Computed values

Q: What does DFT (LDA) give for PbRhSc3Y3Si (P-6) ((0001) biaxial strain, ε = -3.6%) (remark: doubtful: the average over energy may be far from the value at the Fermi level itself, and can even change the other way)?
A: The density of states within about 0.2 eV of the Fermi level is 1.042 states/eV per atom.

Q: What does PBE0 give for FeBaSeO6 (C2) (AFM ↑↓↑↓)?
A: The largest spin moment on one atom is 1.891 μB and the energy relative to the parallel start is 5.192 meV per Fe atom.

Q: What does r²SCAN+rVV10 give for CrSiSe3 (R-3)?
A: The largest spin moment on one atom is 3.169 μB.

Q: What does hybrid DFT (HSE06) give for AuSrSeF (P4/nmm)?
A: The mean electron mass is 0.27 electron masses.

Task: estimate the r²SCAN+rVV10 result for FeS (P63/mmc) (remark: doubtful: a missing or small moment may come from starting with too little spin, or none).
Answer: calculated band gap 0.00 eV
In experiments on FeS (P-62c), the band gap is 0.1 eV (p-type).

Task: estimate the hybrid DFT (HSE06) result for Ni3Co3Fe (I4mm).
Answer: volume 11.4 Å³ per atom

Task: estimate the PET-OMAD-S (machine-learned potential) result for ordered Sr0.5Ca0.5PdSn2Si (C2) (remark: doubtful: it relaxed to a cell whose proportions differ from the given one's by over 8%; without LO-TO splitting).
Answer: top optical phonon 320 cm⁻¹

Task: estimate the MACE-MPA-0 (machine-learned potential) result for MgPbSn4Se6 (C2/m).
Answer: volume 27.3 Å³ per atom

Q: What does evGW0@PBEsol give for Ta2SrBa2O8 (R-3m) (fixed Ba2SrV2O8 cell)?
A: The calculated smallest direct gap is 6.465 eV.

Task: estimate the hybrid DFT (HSE06) result for VTlAgF6 (F-43m).
Answer: net moment 0.11 μB per atom

Q: What does MS2 give for PbNiLuLi (F-43m) (biaxially strained by +1.5% in the (001) plane, cell otherwise fixed)?
A: The energy relative to the unstrained cell is 4.056 meV/atom and the mean in-plane stress, positive in tension is 2.924 GPa.

Q: What does DFT (r2SCAN) give for BaSnF6 (Fm-3m)?
A: The calculated smallest direct gap is 6.752 eV.

Q: What does r²SCAN+SOC give for ZnPd2Co (P4mm)?
A: The density of states within about 0.2 eV of the Fermi level is 0.516 states/eV per atom, the largest spin moment on one atom is 1.847 μB and the largest orbital moment on one atom, in size is 0.082 μB.

Q: What does PET-OMAD-S (machine-learned potential) give for Ru7In3 (C2/m)?
A: The energy of formation is 0.31 eV per atom.

Q: What does HSE06+D3(BJ) give for C4H12CuN2O6 (C2/c)?
A: The volume is 8.2 Å³ per atom.
In experiments on it, the volume is 8.51 Å³/atom (diffraction).

Task: estimate the DFT (r2SCAN) result for Al3CoRu2 (Cmmm).
Answer: density of states within about 0.2 eV of the Fermi level 0.690 states/eV per atom

Q: What does DFT (PBEsol) give for Pd3Ca2O5 (Cmmm) (under 15 GPa pressure)?
A: The volume is 11.2 Å³ per atom.

Q: What does BEEF-vdW give for Y4Hf3Zr3O18 (Cm) (at 2.5 GPa)?
A: The hole mass (harmonic mean over directions) is 1.398 m_e.

Q: What does DFT (LDA) give for Ni2SiSe4 (Fd-3m)?
A: The density of states within about 0.4 eV of the Fermi level is 0.619 states/eV per atom.

Q: What does DFT (r2SCAN) give for Co6PdPt5 (Immm) ((001) biaxial strain, ε = +0.8%)?
A: The volume is 13.4 Å³ per atom.

Q: What does PET-OMat-S (machine-learned potential) give for Zn2GdGe2 (I4/mmm)?
A: The energy of formation is -0.38 eV per atom.

Q: What does MACE-MPA-0 (machine-learned potential) give for RbCdSbCl6 (P312) (-1.2% biaxial strain in the (0001) plane)?
A: The volume is 34.8 Å³ per atom.

Q: What does DFT (r2SCAN) give for L12 Co3Ti (-1.5% axial strain in the [111] direction) (remark: doubtful)?
A: The net moment is 0.70 μB per atom.

Task: estimate the MACE-MPA-0 (machine-learned potential) result for KRbLa2O4 (P-6m2).
Answer: volume 19.7 Å³ per atom